DFT results

Ce1 Cs3 S6 U2 (C2/m) | HSE06 | computed electronic band gap 0.88 eV
Ti2Rh9Pd (P4/mmm) | r²SCAN | closest Ti–Rh contact distance 2.68 angstrom | d_NN(Rh–Rh) 2.69 angstrom | closest Rh–Pd contact distance 2.70 angstrom
Mg1 Pd1 Sn1 (F-43m) | r²SCAN (remark: metallic, and in good metals electrons carry most of the heat) | electronic contribution to the thermal conductivity at 300 K (Wiedemann–Franz law) 110 W/mK | K/μ 2.83 | longitudinal sound velocity 4.39 km/s | S-wave velocity V_S 2.15 km/s | mean acoustic wave velocity 2.42 km/s | Debye characteristic temperature 262 K | lower limit of lattice thermal conductivity 0.64 W/mK
(NH4)2C8O4F4 (C2/m) | r²SCAN+rVV10 | V/N 8.8 Å³ per atom [lab value: volume = 9.36 Å³/atom (293 K, diffraction)]